Calculated properties

We ran vdW-DF-cx on spinel-type K2HgC4N4 and found that its a-axis length is 12.853 Å. Experiment gives it a = 12.76 Å (spinel). When rock-salt VN (space group Fm-3m) is calculated with DFT-PBEsol, the a-axis length is 4.073 Å. Measurements on VN (Fm-3m) find a = 4.17 Å (NaCl type). We ran r²SCAN0 on Ir2Gd (space group Fd-3m, no. 227) and found that its a-axis length is 7.530 Å. In experiments on it, a = 7.55 Å (C15 Cu2Mg type). We ran optB86b-vdW on HoNiSb (space group F-43m) and found that its a-axis length is 6.285 Å. As measured, it has a = 6.262 Å (powder). When antigorite m = 17 (Mg48Si34O147H62) is calculated with DFT-r2SCAN, the a-axis length is 7.270 Å, the b is 9.238 Å, the unit-cell edge length c is 43.406 Å and the β is 91.30 °. We ran DFT-PBE on ZnYCsSe3 (space group Cmcm, no. 63) and found that its a-axis length is 4.185 Å, its b is 16.277 Å and its unit-cell edge length c is 11.022 Å. Experimentally, it has a = 4.141, b = 15.815, c = 10.928 Å (153 K, diffraction, on the paper's own axes). When Au (space group Fm-3m, no. 225) is calculated with vdW-DF2, the a-axis length is 4.345 Å. Experimentally, it has a = 4.07 Å (cubic). When cubic spinel In2CdO4 is calculated with r²SCAN+D3, the a-axis length is 9.175 Å. Experimentally, it has a = 9.167 Å (spinel). When Pb5(PO4)3Cl (space group P63/m) is calculated with PBE+D3, the a-axis length is 10.054 Å and the unit-cell edge length c is 7.322 Å. In experiments on it, a = 9.97, c = 7.32 Å (apatite). When orthorhombic PbCsBr3 (space group Pnma, no. 62) is calculated with DFT-HSE06, the a-axis length is 8.482 Å, the b is 11.825 Å and the unit-cell edge length c is 8.214 Å. When it is measured, a = 5.874 Å (perovskite, on the paper's own axes). We ran vdW-DF3-opt2 on MnP-type NiSi and found that its a-axis length is 5.164 Å, its b is 3.351 Å and its unit-cell edge length c is 5.584 Å. Experimentally, it has a = 5.186, b = 3.331 Å (orthorhombic Pnma, Pnma setting, powder XRD, on the paper's own axes). When AuSe (space group C2/m) is calculated with vdW-DF3-opt2, the a-axis length is 7.975 Å, the b is 3.751 Å, the unit-cell edge length c is 6.462 Å and the β is 108.14 °. In the lab, it shows a = 8.363 Å (powder X-ray diffraction, on the paper's own axes). When C15 Al2Ca is calculated with rev-vdW-DF2, the a-axis length is 7.962 Å. In the lab, it shows a = 8.02 Å (C15 Laves). We ran DFT-PBEsol on PbTl4Te3 (space group I4/mcm, no. 140) and found that its a-axis length is 8.752 Å and its unit-cell edge length c is 13.040 Å. Measurements on it find a = 8.841, c = 13.056 Å (tetragonal, X-ray diffraction). When LiH3Se2O6 (space group Pc, no. 7) is calculated with DFT-PBE, the a-axis length is 5.567 Å, the b is 8.490 Å and the unit-cell edge length c is 7.199 Å. When KFeO2 (space group Pbca) is calculated with r²SCAN+D3, the a-axis length is 5.526 Å, the b is 11.102 Å and the unit-cell edge length c is 15.870 Å. In the lab, it shows a = 5.577, b = 11.227, c = 15.89 Å (diffraction, on the paper's own axes).